Computed values

| compound | space group | measured | theory | remark | result |
|---|---|---|---|---|---|
| CsCeCdSe3 | Cmcm | - | r2SCAN | - | max. atomic moment 1.02 μ_B; μ0M 0.00 T; energy change from FM to the most stable non-FM ordering -1 meV per magnetic atom |
| MnFe3Si2 | P-3m1 | - | PBE | - | max. atomic moment 2.45 μ_B; μ0M 0.54 T; Fermi-level spin polarization magnitude 99 %; energy change from FM to the most stable non-FM ordering 8 meV per magnetic atom |
| cupric chloride | I41/a | CuCl2 (C2/m): ordered moment 0.5 μB (for Cu, at 2 K, by neutron diffraction, on a powder) | r2SCAN+rVV10 | - | max. atomic moment 0.58 μ_B; μ0M 0.19 T; energy change from FM to the most stable non-FM ordering 4 meV per magnetic atom |
| FeNiSi2 | Fm-3m | - | r2SCAN | - | max. atomic moment 1.42 μ_B; μ0M 0.49 T; Fermi-level spin polarization magnitude 15 %; energy change from FM to the most stable non-FM ordering 21 meV per magnetic atom |
| CaCu3O4 | Cmmm | - | r2SCAN+rVV10 | - | max. atomic moment 0.57 μ_B; μ0M 0.00 T |
| KVBr3 | P63/m | - | r2SCAN | - | max. atomic moment 2.50 μ_B; μ0M 0.00 T; energy change from FM to the most stable non-FM ordering -120.4 meV per magnetic atom |
| NiSc7Br12 | R-3 | - | r2SCAN+rVV10 | the magnetic order is undecided | max. atomic moment 0.50 μ_B; μ0M 0.02 T; energy change from FM to the most stable non-FM ordering 1 meV per magnetic atom |
| Na3Co2O6 | Fdd2 | - | r2SCAN | the magnetic order is undecided | max. atomic moment 0.99 μ_B; μ0M 0.31 T; Fermi-level spin polarization magnitude 100 % |